With DFT-r2SCAN, we obtain for CaCdHgF6 (Imm2) a volume of 14 A^3/atom.

With PET-OMAD-S (machine-learned potential), we obtain for W6PbGe2P3 (Cmm2) a volume of 16 A^3/atom.

With DFT (LDA), we obtain for CaMgS2 (P4/mmm) (+2.4% biaxial strain parallel to (001)) a volume of 20 A^3/atom.

With DFT-HSE06, we obtain for SnO2 (stannic oxide) (Ibam) a volume of 17 A^3/atom. In the lab, SnO2 (P42/mnm) shows a volume of 11.91 Å³/atom (diffraction).